DFT results

With revPBE, we obtain for alpha-Ta5Si3 an enthalpy of formation of -0.6 eV per atom. Experiment gives it a formation enthalpy of -76 kcal/mol (298 K). With vdW-DF3-opt2, we obtain for rutile SnO2 (space group P42/mnm) an elastic stiffness constant C33 of 391 GPa, an elastic stiffness constant C44 of 88.5 GPa and an elastic stiffness constant C66 of 190 GPa. As measured, it has a C33 of 449 GPa (single crystal, ultrasonic pulse superposition), a C44 of 103 GPa (single crystal, ultrasonic pulse superposition) and a C66 of 207.4 GPa (single crystal). Calculations on cubic ZrW2O8 (space group P213, No. 198) with PBE+D3 (remark: D3 may have made this false) yield a calculated minimum direct energy gap of 3.77 eV. Experimentally, ZrW2O8 (P213) has a band gap of 4.0 eV (powder). Calculations on L21 Ni2HfAl with r2SCAN+rVV10 yield an enthalpy of formation of -0.6 eV per atom. In experiments on it, the formation enthalpy is -232.8 kJ/mol (high-temperature direct synthesis calorimetry). Calculations on orthorhombic O21 Se6 Sr4 V2 (space group Fdd2, No. 43) with AM05 yield a cell volume per atom of 16 A^3/atom. In the lab, it shows a volume of 14.90 Å³/atom (296 K, diffraction). Calculations on spinel ZnGa2O4 with PET-OMat, Reuss's bound at 300 K, on a structure that the potential relaxed and DFT didn't yield a B0 of 159 GPa. In experiments on it, the bulk modulus is 233 GPa (spinel). With HSEsol, we obtain for zabuyelite (Li2CO3) (space group C2/c) a static dielectric constant κ of 5. Experiment gives Li2CO3 (C2/c) a static permittivity of 4.9 (monoclinic, at 166 kHz). With r2SCAN+D4, we obtain for cubic Al1 Ni2 Ti1 (space group Fm-3m, No. 225) a cell volume per atom of 12 A^3/atom. With PBE+D3, we obtain for tetragonal Ba4 Ga4 Se12 Sn1 (space group P-421c, No. 114) a cell length a of 13.651 Å and a unit-cell edge length c of 6.446 Å. In experiments on it, a = 13.607, c = 6.51 Å (tetragonal). Calculations on orthorhombic Cs2 Sb1 (space group Pnma, No. 62) with HSE06+D3 yield a calculated minimum direct energy gap of 1.16 eV. Calculations on B2 CoAl with GGA-PBE yield a cell volume per atom of 12 A^3/atom. Calculations on D022 NbAl3 with r2SCAN+rVV10 yield a cell volume per atom of 16 A^3/atom. Calculations on MnIrSn (space group F-43m) with B3LYP yield a cell volume per atom of 20 A^3/atom. When it is measured, the volume is 19.69 Å³/atom (diffraction). Calculations on orthorhombic Ba2 Gd1 In1 Te5 (space group Cmc21, No. 36) with r2SCAN meta-GGA yield a cell length a of 4.581 Å, a lattice parameter b of 20.519 Å and a unit-cell edge length c of 14.320 Å. In experiments on Ba2 Gd1 In1 Te5 (Cmc21), a = 4.501 Å (153 K, X-ray diffraction, on the paper's own axes). Calculations on tetragonal CsPb2Br5 (space group I4/mcm) (on the r2SCAN+rVV10 structure) with DD-r2SCANH with spin-orbit coupling yield a calculated Eg of 4.1 eV. As measured, it has an optical gap of 3.4 eV (tetragonal layered, single crystal, UV-vis absorption). With rev-vdW-DF2, we obtain for B2 TmAu a cell length a of 3.521 Å. Experiment gives TmAu (Pm-3m) a = 3.516 Å (CsCl type, 298 K). With r2SCAN+D3, we obtain for beta-K2CrO4 an enthalpy of formation of -2.2 eV per atom. In the lab, it shows a formation enthalpy of -2.06 eV/atom (298 K, thermochemical tables). Calculations on orthorhombic Ba2 In1 Te5 Y1 (space group Cmc21, No. 36) with revTPSS yield an enthalpy of formation of -1.4 eV per atom. Calculations on fluorite-type AuIn2 with vdW-DF-cx yield a cell length a of 6.564 Å. When it is measured, a = 6.52 Å (fluorite, 298 K). Calculations on Tb3Fe5O12 (space group Ia-3d) with r2SCANh yield a cell length a of 12.367 Å. Experimentally, Tb3Fe5O12 (Ia-3d) has a = 12.436 Å (garnet, 298 K). With vdW-DF3-opt2, we obtain for orthorhombic N3 P1 Zn2 (space group Cmc21, No. 36) a cell length a of 9.339 Å, a lattice parameter b of 5.459 Å and a unit-cell edge length c of 4.964 Å. As measured, it has a = 9.378, b = 5.477, c = 4.924 Å (powder X-ray diffraction, on the paper's own axes). With revTPSS, Reuss's bound, as under hydrostatic pressure, we obtain for mullite-type PbAlO(BO3) a B0 of 68 GPa. With vdW-DF-cx, we obtain for cubic BaF2 an enthalpy of formation of -4.0 eV per atom. In experiments on it, the formation enthalpy is -1207.1 kJ/mol, or -4.1703 eV/atom (298 K). Calculations on cubic KMnF3 with optB88-vdW yield a cell length a of 4.194 Å. As measured, it has a = 4.189 Å (cubic perovskite, 298 K).